Within DFT-r2SCAN, SnLiF5 (space group C2/c) is found to have a cell volume per atom of 13.9 Å3/atom.
Sc6BiSe4 (space group Cmcm) was studied in DFT-r2SCAN, where its cell volume per atom equals 21.7 Å3/atom.
Within DFT-r2SCAN, NiCeSb (space group F-43m) is found to have a formation enthalpy of -0.92 eV atom⁻¹.
Within r2SCAN+rVV10, TlSe-type TlInS2 (space group I4/mcm) is found to have a formation enthalpy of -0.68 eV atom⁻¹.
The (11-20) surface of Fe6CoGe (space group R-3m) was studied in DFT-r2SCAN, where its workfunction equals 4.78 eV.
Within DFT-r2SCAN, the (11-23) face of Al2SrSb2O7 (space group R-3) (remark: may be polar) is found to have a surface formation energy of 0.96 J/m².
The (001) face of Al3AgAs2Te2 (space group P-4m2) was studied in DFT-r2SCAN, where its surface formation energy equals 0.35 J/m².
Within DFT-HSE06, CaRbPO4 (space group P21/m) is found to have a calculated direct band gap of 6.76 eV.
Within r2SCAN+U, MoP2O7 (space group C2) is found to have a B0 of 128 GPa.
The (01-18) face of BaHfB2O6 (space group R-3c) was studied in DFT-r2SCAN, where its surface formation energy equals 0.81 J/m².
Ga2Mn5Si (space group I4/mmm) was studied in DFT-r2SCAN, where its B0 equals 127 GPa.
strontium orthostannate (space group P42/ncm) was studied in DFT-HSE06, where its calculated direct band gap equals 4.64 eV, its density equals 5.73 g/cm^3 and its decomposition energy (negative if stable) equals -13 meV per atom. In the lab, Sr2SnO4 (Cmce) shows an optical gap of 4.6 eV (roughly, at an unstated temperature, by optical absorption).
Within DFT-r2SCAN, Ga2Co4FeV (space group R-3m) (remark: the magnetic order is undecided) is found to have a net magnetic moment μ of 0.00 Bohr magnetons per atom.
Mg2CaP2 (space group P-3m1) was studied in AFQMC on cohesion (against r2SCAN+rVV10), where its AFQMC correction to E_coh equals -0.21 eV atom⁻¹.
lithium nitridoborate (space group P42/mnm) was studied in diffusion Monte Carlo on cohesion (with LDA's fixed nodes, against r2SCAN), where its change in cohesive energy on going from DFT to diffusion QMC equals 0.02 eV atom⁻¹.
Within r2SCANh, thorium(IV) nitride (space group R-3m) is found to have a calculated VBM–CBM gap of 2.41 eV. Experimentally, it has a band gap of 1.7 eV.
Y3Rh2Si3 (space group Cmcm) was studied in the RPA on formation and cohesion (on r2SCAN's orbitals), where its energy of formation from the elements within the RPA equals -1.03 eV atom⁻¹ and its RPA cohesive energy equals 5.72 eV atom⁻¹.
Within DFT-r2SCAN, In4NiLa (space group Cmcm) is found to have a formation enthalpy of -0.49 eV atom⁻¹.
Within DFT-HSE06, double perovskite cesium sodium yttrium chloride is found to have a calculated VBM–CBM gap of 6.51 eV.
V4SrO8 (space group P21/c) was studied in r2SCAN+U, where its B0 equals 162 GPa.
LaSiTe3 (space group R-3) was studied in r2SCAN+rVV10, where its calculated VBM–CBM gap equals 1.33 eV.
Within DFT (LDA), Al2CS (space group I-42d) (compare: mixture) is found to have a DFT-LDA atomic volume of 14.84 Å3/atom and a LDA-calculated formation enthalpy ΔHf at 0 K of -0.612 eV atom⁻¹.
Within DFT-r2SCAN, the (103) face of CoFe3 (space group P4/mmm) is found to have a surface formation energy of 2.75 J/m².
Within r2SCAN+rVV10, K2ZnTe2 (space group P-4m2) is found to have a B0 of 27 GPa.
Within DFT-r2SCAN, Ti7Sn3H2 (space group Cmmm) is found to have a density of 6.28 g/cm^3, a decomposition energy (negative if stable) of 4 meV per atom, a cohesion energy of 4.37 eV atom⁻¹ and a density of states at the Fermi energy of 0.51 per eV per atom.
Within DFT-r2SCAN, MnAg2SiSe4 (space group Pc) is found to have a net magnetic moment μ of 0.00 Bohr magnetons per atom.
B2 zirconium cobalt was studied in DFT-r2SCAN, where its density equals 7.54 g/cm^3, its decomposition energy (negative if stable) equals -128 meV per atom, its cohesion energy equals 5.53 eV atom⁻¹ and its density of states at the Fermi energy equals 0.52 per eV per atom. When it is measured, the density is 7.7 g/cm³.
BiAgSCl2 (space group Cmcm) was studied in r2SCAN+rVV10, where its shear elastic modulus equals 18 GPa and its Young's modulus equals 49 GPa.
AlMo3V4 (space group R3m) was studied in DFT-r2SCAN (remark: the magnetic order is undecided), where its maximum local magnetic moment equals 0.95 μ_B, its magnetic polarization J equals 0.07 T, its absolute spin polarisation at the Fermi level equals 2 % and its E(lowest non-FM order) − E(FM) equals 4 meV per magnetic atom.
Ir10FeB3 (space group Fm-3m) was studied in DFT-r2SCAN, where its density equals 18.43 g/cm^3, its decomposition energy (negative if stable) equals 148 meV per atom, its cohesion energy equals 6.77 eV atom⁻¹ and its density of states at the Fermi energy equals 0.70 per eV per atom.
Within r2SCAN+DMFT at 600 K, NiCu2O3 (space group Pmmn) is found to have a DMFT magnetic-ion character of the band-edge states (lesser of the two edge values, 0 if there is no gap or a broad band defines it) of 53 %.
Within diffusion Monte Carlo on cohesion (with LDA's fixed nodes, against r2SCAN), BaP3 (space group C2/m) is found to have a change in cohesive energy on going from DFT to diffusion QMC of -0.11 eV atom⁻¹.